Computed values

sudburyite (PdSb), at a pressure of 2 GPa by PET-OMAD-S (machine-learned potential) -> average volume per atom 19.8 Å3/atom [experiment: PdSb (P63/mmc) at ambient pressure: volume 20.10 Å³/atom (diffraction)]
Pt2CoNi (P2/m) by EAM (force field) -> average volume per atom 12.8 Å3/atom
antiperovskite Ti3AlN, +1% uniaxial strain parallel to [110] by GGA-PBEsol -> average volume per atom 13.7 Å3/atom
Rb2Ca2AsSb (P4mm, No. 99), ε_biax = +0.5% in the (001) plane by GGA-PBEsol -> average volume per atom 37.2 Å3/atom
GeSSe (P3m1, No. 156) by DFT-LDA -> average volume per atom 20.0 Å3/atom
LiCuTi4S8 (F-43m, No. 216), +2% uniaxial strain parallel to [111] by r²SCAN -> average volume per atom 18.2 Å3/atom
AuAg9In2 (Cmmm, No. 65), at a pressure of 6 GPa by GGA-PBE -> average volume per atom 17.5 Å3/atom
WMoN (I-4m2, No. 119) by r²SCAN -> average volume per atom 12.1 Å3/atom